Ge3 Sn1 (space group P4̄m2, #115), applied [110]–[001] shear of +3.38% by r2SCAN → density of states N(E) averaged over approximately EF ± 0.2 eV 0.037 states/eV per atom, strain energy 4.653 meV per atom, tangential stress 1.726 GPa
Ni1 O6 Se1 Sr1 (space group P312, #149) by LDA (remark: doubtful) → direction-averaged optical dielectric constant 5.808, directionally averaged long-wavelength refractive index 2.410
Ru2GeSb (space group Pmc21) by PBEsol → incompressibility 173 GPa
chalcopyrite MgSiP₂ (space group I4̄2d, #122), applied [100]–[001] shear of +0.75% by r2SCAN → frequency of the lowest Γ-point optical mode (negative values denote imaginary frequencies) 132.5 cm-1, direction-averaged optical dielectric constant 7.716, directionally averaged long-wavelength refractive index 2.778 [experiment: unstrained MgSiP2 (I-42d): electronic permittivity = 7.423 (single crystal, in the basal plane, ellipsometry)]
In4BiSb3 (space group I4mm) by LDA (remark: doubtful: it relaxed to a cell whose proportions differ from the given one's by over 8%) → density of states N(E) averaged over approximately EF ± 0.2 eV 0.284 states/eV per atom
Ag1 Ca1 Mg1 Y1 (space group F4̄3m, #216) by PBEsol → C44 29.12 GPa, polycrystalline Poisson's ratio ν (Hill average) 0.301, longitudinal wave velocity of the polycrystalline aggregate 4.104 km/s, transverse sound velocity vt of the polycrystalline aggregate 2.191 km/s, Debye temperature (elastic) 248.3 K
Mo2 Ni1 Ru1 (space group Pmm2, #25) by HSE06 → density of states N(E) averaged over approximately EF ± 0.2 eV 0.724 states/eV per atom, average vF 4.305 10⁵ m/s
Al1 N2 Sc1 (space group R3m, #160), +3% equibiaxial strain in (0001) by PBEsol → V/N 13 Å^3/atom
Al2 Ga1 Hf1 (space group P4/mmm, #123) by r2SCAN (remark: doubtful) → average vF 7.747 10⁵ m/s
Ir1 La1 Zn1 (space group P6̄m2, #187), uniaxial [11̄00] strain of +2.4%, laterally clamped by PBEsol → density of states N(E) averaged over approximately EF ± 0.2 eV 0.481 states/eV per atom, average vF 4.190 10⁵ m/s, strain energy 5.406 meV per atom, σ (uniaxial, tension positive) 3.149 GPa
Al6 As1 P5 (space group P4̄m2, #115) by PBEsol → C13 64.24 GPa, C33 123.6 GPa, C44 57.99 GPa, polycrystalline Poisson's ratio ν (Hill average) 0.275, calculated Vickers hardness (empirical relation) 6.748 GPa, longitudinal wave velocity of the polycrystalline aggregate 7.444 km/s
Co1 Sc2 (space group I4/mcm, #140) by HSE12s → calculated bandgap energy 0.0 eV
H4 K4 S3 Te1 (space group P1, #1) by r2SCAN → static relative permittivity 7
Al7 P1 Sb6 (space group I4̄m2, #119) by SevenNet-0 (machine-learned potential) → V/N 29 Å^3/atom
rock-salt SnTe (space group Fm-3m) by PET-OMAD-S (machine-learned potential) → longitudinal wave velocity of the polycrystalline aggregate 3.312 km/s, transverse sound velocity vt of the polycrystalline aggregate 1.812 km/s, Debye temperature (elastic) 191.5 K [experiment: longitudinal speed of sound = 3250 m/s, or 3.25 km/s (ultrasonic pulse echo), transverse speed of sound = 1750 m/s (ultrasonic pulse echo), Debye temperature = 175 K (cubic NaCl, calorimetric, three-dimensional Debye fit, 50 K to room temperature)]
AgHg2InTe4 (space group I-42m) by PBEsol → incompressibility 43 GPa
Cd5 Se3 Te2 (space group Imm2, #44), +1.6% (010) biaxial strain, out-of-plane dimension fixed by HSE06 → average nearest-neighbor distance ⟨dNN⟩ 2.723 angstrom, min. Cd–1NN distance 2.689 angstrom, maximum distance from Cd to its first-shell neighbors 2.863 angstrom
Ag1 F3 (space group P6₃22, #182) by r2SCAN → V/N 14 Å^3/atom
Co1 Ir2 Ni1 (space group C2/m, #12) by HSE06 → V/N 13 Å^3/atom
SrZnPtO4 (space group P2/m) by PBEsol → incompressibility 111 GPa
Ir1 Nb1 P1 (space group P6̄2m, #189) by PBEsol (remark: without LO-TO splitting) → highest phonon wavenumber at q = 0 (without LO–TO splitting) 427 cm-1
BiPSe2I2 (space group Pm) by LDA → frequency of the lowest Γ-point optical mode (negative values denote imaginary frequencies) -32.25 cm-1
Al1 Na1 Te2 (space group P3̄m1, #164) by PET-OMat-S (machine-learned potential) (remark: without LO-TO splitting) → highest phonon wavenumber at q = 0 (without LO–TO splitting) 313 cm-1
Mg1 Na2 Si1 Te4 (space group I4̄, #82) by r2SCAN (remark: doubtful: it relaxed to a cell whose proportions differ from the given one's by over 8%) → incompressibility 20 GPa